Simulation summary

1. rutile SnO2 (P42/mnm), -0.8% biaxial strain in the (001) plane: PBEsol volume 12 Å³/atom; vs expt.: unstrained SnO2 (P42/mnm): volume 11.92 Å³/atom (diffraction)
2. cubic NaMgF3 (Pm-3m): PET-MAD-S 1.6 (machine-learned potential) volume 12 Å³/atom; vs expt.: NaMgF3 (Pnma): volume 11.15 Å³/atom (50 K, diffraction)
3. RuNi3Si4 (Pm): GFN1-xTB (tight binding) volume 14 Å³/atom
4. NaSn2As2 (R-3m): LDA volume 25 Å³/atom; vs expt.: volume 25.55 Å³/atom (diffraction)
5. YScTa2O8 (P2), -1.5% uniaxial strain along [100]: MACE-MPA-0 (machine-learned potential) volume 13 Å³/atom
6. tetragonal In5GaP6 (P-4m2), ε_[001] = +1%, uniaxial: PBEsol volume 24 Å³/atom
7. tetragonal ordered Al0.5In0.5N (P4/mmm): PET-MAD-S 1.6 (machine-learned potential) volume 11 Å³/atom
8. orthorhombic CaHf2O5 (Cmcm): r²SCAN volume 14 Å³/atom
9. Cs2SnI6 (Fm-3m), +1.5% biaxial strain in the (001) plane: PBEsol+D3 volume 41 Å³/atom; vs expt.: unstrained Cs2SnI6 (Fm-3m): volume 43.67 Å³/atom (293 K, diffraction)
10. trigonal GaAl2As3 (P3m1): r²SCAN volume 23 Å³/atom
11. rhombohedral Ge2C3 (R3m): GFN1-xTB (tight binding) volume 11 Å³/atom
12. monoclinic Rb2N2O3Se2S (Pm), ε_biax = +0.8% in the (001) plane: MACE-MPA-0+D3(BJ) (machine-learned potential) volume 24 Å³/atom
13. MgZnO2 (P3m1), +0.5% biaxial strain in the (0001) plane: LDA volume 12 Å³/atom
14. orthorhombic AlGa2PAs2 (Imm2): PET-OMat-S (machine-learned potential) volume 23 Å³/atom
15. pyrochlore Yb2Ti2O7, ε_biax = +4.5% in the (001) plane: PET-OMat-S+D3(BJ) (machine-learned potential) volume 12 Å³/atom; vs expt.: unstrained Yb2Ti2O7 (Fd-3m): volume 11.68 Å³/atom (diffraction)
16. MgScSe2I (I-4m2): LDA volume 28 Å³/atom
17. orthorhombic CoPt3Ni2Cu6 (Pmm2), ε_biax = -2.4% in the (100) plane: PBEsol volume 12 Å³/atom
18. MgCoPCl (I-4m2): MACE-MPA-0 (machine-learned potential) (remark: not the ground state) volume 19 Å³/atom
19. δ-HfN: LDA volume 11 Å³/atom; vs expt.: volume 11.53 Å³/atom (diffraction)
20. cubic BaNbO3, ε_biax = -3% in the (001) plane: MACE-MPA-0 (machine-learned potential) volume 14 Å³/atom; vs expt.: unstrained BaNbO3 (Pm-3m): volume 13.18 Å³/atom (diffraction)
21. KAlSTe (Pmm2): revPBE volume 34 Å³/atom
22. monoclinic ordered Sn0.5Si0.5S2 (C2): SevenNet-l3i5 (machine-learned potential) volume 29 Å³/atom
23. wurtzite GaAs (P63mc): PBE+D3(BJ) volume 23 Å³/atom; vs expt.: GaAs (F-43m): volume 22.59 Å³/atom (diffraction)
24. tetragonal ordered CdSe0.2Te0.8 (I4/mmm), ε_[110] = -1%, uniaxial: SevenNet-l3i5 (machine-learned potential) volume 28 Å³/atom